DFT results

Crystal & Space group & Theory & Remark & Result & measured \\
\hline
monoclinic KPb$_2$Cl$_5$ (potassium lead chloride) & P2$_1$/c, #14 & HSEsol & it relaxed far from the starting structure & frequency of the highest optical mode at Γ with LO–TO splitting 232 cm⁻¹ & - \\
orthorhombic KGaSnSe$_4$ & I222, #23 & HSE06, corrected for spin-orbit coupling & - & calculated minimum direct energy gap 2.84 eV & KGaSnSe4 (γ, cubic, Pa-3): band gap 2.1 eV \\
BaZnP2O7 & P-1 & r2SCANh & of the electrons alone, at long wavelengths & n 1.66; double refraction 0.0453 & - \\
ilmenite NiTiO3 & R-3 & optB86b-vdW & - & volume per atom 10.0 A^3/atom & volume 10.11 Å³/atom (diffraction) \\
CoSb2O6 & P42/mnm & PBE0 & - & calculated E$_g$ 2.74 eV & optical gap 1.82 eV (powder, UV-visible spectroscopy) \\
Zn2MoO4(SeO3) & P21 & r2SCAN0 & - & calculated minimum direct energy gap 6.49 eV & - \\
AlSb (aluminum antimonide) & - & revPBE+D3 & - & ε$_s$ 12.4 & static permittivity 11 (zincblende) \\
BiCdO2Cl & P21/m & revPBE & it relaxed far from the starting structure & volume per atom 22.5 A^3/atom & volume 18.65 Å³/atom (293 K, diffraction) \\
monoclinic NaB$_3$O$_5$ (sodium triborate) & P2$_1$/c, #14 & B3LYP & - & calculated minimum direct energy gap 7.22 eV & - \\
C14 Laves phase HfMn$_2$ & - & vdW-DF3-opt2 & - & lattice constant a 4.853 Å; unit-cell parameter c 8.072 Å & a = 4.995, c = 8.213 Å (MgZn2 type, X-ray powder diffraction) \\
1T-chromium ditelluride & - & RPBE & - & spin moment of chromium 2.70 μB & - \\
1T-TiTe2 & P-3m1 & r2SCAN meta-GGA & - & cohesive energy E$_{coh}$ 3.89 eV atom⁻¹ & cohesive energy 3.84 eV per atom (heats of formation) \\